Simulation summary

Q: What does r²SCAN give for Cu₂LiNa₂FrP₂ (C2/m, no. 12)?
A: The photon energy at which the absorption coefficient reaches 10 μm⁻¹ is 1.570 eV, the R(589 nm) is 28.61 %, the index of refraction at 589 nm is 3.000, the extinction coefficient κ (λ = 589 nm) is 0.899, the index of refraction at 193 nm is 1.204 and the extinction coefficient κ (λ = 193 nm) is 1.336.

Task: estimate the rMS-RPBEl result for Ni7Ga (I4/mmm) (on the lattice of Fe7Ga).
Answer: density of states within about 0.2 eV of the Fermi energy 0.880 states/eV per atom, spin polarization near EF -53.26 % and maximum spin magnetic moment on a single atom 0.679 Bohr magnetons

Task: estimate the PET-MAD-S 1.6 (machine-learned potential) result for Al₅N₃PAs (R3m, no. 160) (remark: without LO-TO splitting).
Answer: highest phonon wavenumber at q = 0 (without LO–TO splitting) 771 cm^-1

Task: estimate the LDA+SOC result for VS₂ (P3̄m1, no. 164).
Answer: density of states within about 0.2 eV of the Fermi energy 0.717 states/eV per atom

Q: What does HSE06 give for VNbO₅ (P4/nmm, no. 129) (+2% [001] uniaxial strain, lateral dimensions fixed)?
A: The calculated lowest direct bandgap is 3.059 eV.

Q: What does PET-MAD-S 1.6 (machine-learned potential) give for Ga₅N₃PAs (Imm2, no. 44)?
A: The lowest optical phonon frequency at Γ (imaginary shown as negative) is 68.22 cm^-1.

Q: What does GGA-PBEsol give for ordered CoSi₁.₅Ge₀.₅ (Pn3̄m, no. 224)?
A: The density of states within about 0.4 eV of the Fermi energy is 0.351 states/eV per atom.

Q: What does MS-B86bl give for Cd2GeSiN4 (I-42m)?
A: The direction-averaged hole mass mh (harmonic mean) is 1.444 m_0.

Q: What does GGA-PBEsol give for YAgAl (P-6m2)?
A: The incompressibility is 81 GPa.

Q: What does GGA-PBEsol give for Ga₅N₃P₂ (R3m, no. 160) (-1.5% isotropic strain within the (0001) plane)?
A: The calculated band gap Eg is 0.0 eV.

Task: estimate the r²SCAN result for Bi₂VZr₃Sc₃ (P6̄2m, no. 189).
Answer: crystallographic density Dx 7.090 g/cm^3, nearest-neighbor distance averaged over all atoms 2.872 Å, cell parameter a 7.717 Å, unit cell dimension c 3.984 Å and average nearest-neighbor distance at the 2-coordinate Sc site 2.695 Å

Q: What does r²SCAN give for Fe₂TiSr₃O₉ (P4/mmm, no. 123)?
A: The cell parameter a is 3.865 Å, the unit cell dimension c is 11.58 Å, the crystallographic density Dx is 5.436 g/cm^3 and the nearest-neighbor distance averaged over all atoms is 2.081 Å.

Q: What does MACE-MPA-0 (machine-learned potential) give for PtO₂ (Pa3̄, no. 205)?
A: The volume is 10 A^3/atom.

Task: estimate the r²SCAN result for Ni₃C (P6₃22, no. 182).
Answer: formation energy 0.1 eV atom⁻¹
In the lab, Ni3C (R-3c) shows a formation enthalpy of 38.5 kJ/mol (298 K).

Task: estimate the r²SCAN+D3(BJ) result for TiS2 (Pa-3).
Answer: incompressibility 115 GPa
As measured, TiS2 (P-3m1) has a bulk modulus of 45.9 GPa (by x-ray diffraction under pressure).

Q: What does r²SCAN give for AlCr₂Ta₂C₃ (P6₃/mmc, no. 194) (-0.5% isotropic strain within the (0001) plane)?
A: The magnetization M is 0.4 μ_B/atom.

Task: estimate the PET-MAD-S 1.6 (machine-learned potential) result for AgTiGe₂ (P4/nmm, no. 129).
Answer: elastic tensor component C44 45.72 GPa, Hill-averaged Poisson ratio 0.351, polycrystalline longitudinal elastic wave velocity vl 4.492 km/s, vt (polycrystal) 2.152 km/s and Debye temperature from elastic constants 282.5 K

Task: estimate the PBE0 result for wurtzite InN.
Answer: calculated band gap Eg 1.2 eV
Measurements on it find a band gap of 0.7 eV (wurtzite, 298 K, approximate).

Q: What does r²SCAN give for SnCdO₃ (Pnma, no. 62)?
A: The cell parameter a is 5.616 Å, the cell length b is 7.921 Å, the unit cell dimension c is 5.491 Å, the crystallographic density Dx is 7.591 g/cm^3 and the nearest-neighbor distance averaged over all atoms is 2.106 Å.
Measurements on it find a = 5.575, b = 7.871, c = 5.459 Å (powder, on the paper's own axes) and a density of 7.615 g/cm³ (perovskite type, X-ray cell volume).

Task: estimate the TASK result for A15 AuTa₃ (Pm3̄n, no. 223) (+2.4% [110] uniaxial strain, lateral dimensions fixed).
Answer: density of states within about 0.2 eV of the Fermi energy 1.180 states/eV per atom

Task: estimate the optPBE-vdW result for NiFe₇ (Pmmm, no. 47) (-1.5% isotropic strain within the (001) plane).
Answer: density of states within about 0.2 eV of the Fermi energy 1.096 states/eV per atom, spin polarization near EF -20.23 % and maximum spin magnetic moment on a single atom 2.617 Bohr magnetons

Task: estimate the HSE06 result for GdC₂ (C2/c, no. 15).
Answer: formation energy -0.2 eV atom⁻¹
As measured, GdC2 (I4/mmm) has a formation enthalpy of -25 kcal/mol (298 K).

Task: estimate the WC result for Ni₂CoHf₃Si₃ (P3m1, no. 156).
Answer: calculated band gap Eg 0.0 eV

Q: What does MACE-MPA-0 (machine-learned potential) give for Rb2NaTa3O9 (P-3m1)?
A: The lowest optical phonon frequency at Γ (imaginary shown as negative) is -87.69 cm^-1.

Q: What does HSE06 give for Ge₃SeTe₂ (Pmmn, no. 59) (+2% isotropic strain within the (100) plane)?
A: The volume is 27 A^3/atom.

Task: estimate the GGA-PBEsol result for InSbF₆ (C2/m, no. 12) (under uniaxial strain of -3% in the [100] direction) (remark: doubtful).
Answer: electron effective mass m* 0.59 m_0

Q: What does SOGGA give for RuNi5Cu2 (P-6m2) (at 2.5 GPa)?
A: The volume is 11 A^3/atom.

Q: What does rSCAN give for CdPbS₂ (P3m1, no. 156) (pressurized to 2 GPa)?
A: The calculated band gap Eg is 1.3 eV.

Q: What does r²SCAN+rVV10+SOC give for C₁₄H₂₄Sn₂ (C2/m, no. 12) (keeping the C₁₄H₂₄Ge₂ lattice) (remark: doubtful)?
A: The direction-averaged hole mass mh (harmonic mean) is 2.389 m_0.

Q: What does r²SCAN+rVV10 give for SnZnSSe (P3m1) (+3% biaxial strain in the (0001) plane, other dimensions held)?
A: The direction-averaged hole mass mh (harmonic mean) is 0.490 m_0, the energy relative to the unstrained structure is 16.45 meV per atom and the mean biaxial stress (tension positive) is 3.361 GPa.

Q: What does LDA give for AuPd₂Pt (P4/mmm, no. 123) (+2% isotropic strain within the (001) plane)?
A: The volume is 15 A^3/atom.

Task: estimate the GW (G0W0 from PBE) result for Ge4SSe3 (Pm).
Answer: calculated lowest direct bandgap 1.287 eV